First-principles data

formula	space group	system	method	remark	result	experiment
Cu6Be2Si3	Ibam	-	r2SCAN	-	average volume per atom 11.6 Å³ per atom	-
La2RhCN2	Immm	-	r²SCAN+rVV10	-	average volume per atom 15.7 Å³ per atom	-
Hf5NbN6	C2/m	-	r2SCAN	-	α²F-weighted log-average phonon energy from r2SCAN 17.0 meV; clean-limit London penetration depth (r2SCAN) 49 nm; coherence length ξ of the defect-free superconductor calculated with the r2SCAN functional 35 nm; Fermi-surface variation of the superconducting energy gap Δ calculated with r2SCAN 53 %; λ⟨ω²⟩ (r2SCAN) 1040 meV²	-
MoRuGe	F-43m	-	r2SCAN	-	average volume per atom 16.7 Å³ per atom	-
Sr21La6O26(103) surface	Immm	-	r2SCAN	-	surface energy 0.75 J/m2	-
La2BiO2	Cmcm	-	r2SCAN	-	formation energy per atom -2.94 eV/atom	-
FeNiPtCu(110) surface	Pmmm	-	r2SCAN	-	surface energy 2.13 J/m2	-
4H-SiC	P6_3mc	temperature: 300	Boltzmann equation in the hybrid HSE06	-	mean phonon thermal conductivity at 300 K from Boltzmann transport with the HSE06 hybrid functional 434.61 W/(m K); smallest eigenvalue of κ_lat (HSE06, phonon BTE, T = 300 K) 366.75 W/(m K); κL,max/κL,min at 300 K (HSE06, BTE) 1.28; average phonon broadening relative to mode frequency at 300 K from the BTE with the HSE06 hybrid functional 0.12 %; wave-like tunneling fraction of κL at 300 K from the Boltzmann transport equation with HSE06 0.08 %	thermal conductivity 4.9 W/(cm K) (4H, 298 K, high purity)
Ti3N2S2	P-3m1	-	r2SCAN	-	average volume per atom 13.4 Å³ per atom	-
Gd2Mn2Ni5Cu3(101) surface	Cmcm	-	r2SCAN	-	surface energy 1.83 J/m2	-
rutile IrO2	-	-	the Boltzmann equation for a metal (on r²SCAN's electron-phonon coupling, with PBEsol's spin-orbit correction)	-	electron mean free path λ at 300 K (r2SCAN, with any SOC correction) 11.8 nm; intrinsic (phonon-limited) resistivity ρe-ph at T = 300 K (r²SCAN plus SOC correction, if any) 13.25 uOhm cm; ρ(300 K) for 8 nm × 8 nm wire (r2SCAN, SOC-corrected where applicable) 24.2 uOhm cm; Drude relaxation time at 300 K 33.6 fs; ρ_max/ρ_min over directions (r2SCAN, SOC-corrected where applicable) 1.63; ρph(300 K) along the best-conducting direction (r2SCAN, SOC-corrected where applicable) 11.53 uOhm cm	-
Li3MgGeP3(33-1) surface	Cc	-	r2SCAN	may be polar	surface energy 0.75 J/m2	-
KCdWTe2Cl3	R3	-	r²SCAN+rVV10	-	net magnetization 0.00 Bohr magnetons per atom	-
Pd8Ge	I4/mmm	-	r²SCAN, intrinsic part, bands filled at 300 K	-	r2SCAN spin Hall conductivity with spin polarization parallel to the spin current 93 ħ/e S/cm; r2SCAN SHC 621 ħ/e S/cm	-
K3Bi2InS6	P-3m1	-	r²SCAN+rVV10	-	net magnetization 0.00 Bohr magnetons per atom	-
Cs4Zn2PbSn	Pmmn	-	HSE06	-	theoretical band gap 0.83 eV	-
Tl2CuCdScTe4	P3m1	temperature: 300	derived from AMSET without the carriers' screening of phonons (r²SCAN's bands fitted to HSE06's, with spin-orbit coupling), and from the phonons' Boltzmann equation (r²SCAN)	-	peak p-type ZT at 600 K with the lattice thermal conductivity scaled from 300 K 0.69	-
SnO2	Pbcn	-	HSE06	-	net magnetization 0.00 Bohr magnetons per atom	-
LiCu2O3	Cc	-	r2SCAN	-	average volume per atom 9.4 Å³ per atom	-
Sc2NiOs3	R-3m	-	r2SCAN	-	formation energy per atom -0.44 eV/atom	-
MoB2S4	R3m	-	r²SCAN+rVV10	-	shear modulus G 44 GPa; Young's modulus 106 GPa	-
Y2SbO4(AsO4)	P2/c	wavelength: 193, thickness: 1000, diameter: 30, bias: 2, gap: HSE06, bands: semilocal	HSE06, with r²SCAN's spin-orbit correction	-	theoretical bandgap of the photodiode absorber 4.92 eV	-
CsIn(TeO3)BrCl	P-1	temperature: 300	HSE06	-	HSE06 κph(300 K) along the crystallographic c axis from the Peierls–Boltzmann equation 0.32 W/(m K)	-
LiCdSb	F-43m	-	r²SCAN+rVV10	-	average volume per atom 24.5 Å³ per atom	-
Zn4B6O12Se	I-43m	-	HSE06	-	average volume per atom 9.8 Å³ per atom	volume 9.86 Å³/atom (200 K, diffraction)
AuBTe2	I-42d	-	HSE06+D3	-	average volume per atom 22.6 Å³ per atom	-
9R-Si	-	-	r2SCAN	-	mean linear thermal expansion coefficient at 300 K within the full quasi-harmonic approximation (r2SCAN) 2.9 10⁻⁶/K; fraction of the positive contribution to thermal expansion canceled by modes with negative Grüneisen parameters at 300 K (r2SCAN) 27 %; lowest linear thermal expansion coefficient in any direction at 300 K (r2SCAN) 2.8 10⁻⁶/K; maximum coefficient of linear thermal expansion in any direction at 300 K (r2SCAN) 3.0 10⁻⁶/K; axial CTE anisotropy Δα (max − min) at T = 300 K, r2SCAN 0.2 10⁻⁶/K	Si (diamond cubic, Fd-3m): linear thermal expansion coefficient 2.6 10⁻⁶/K (300 K)
Y2N(0001) surface	R-3m	-	r²SCAN+rVV10	-	surface energy 1.23 J/m2	-
Li2Cu7NbV2Te12	Cmm2	-	r2SCAN	-	net magnetization 0.00 Bohr magnetons per atom	-
NaGdMnTiO6	Pc	(010) surface	r2SCAN	-	surface energy 1.19 J/m2	-
Mo4N3	Imm2	-	r2SCAN	-	mass per unit volume 9.27 g cm⁻³; ΔE vs. competing phases 2 meV/atom; density of states at the Fermi level 0.41 per eV per atom	-
Na2Ta3S6	R32	-	r2SCAN	-	average volume per atom 19.2 Å³ per atom	-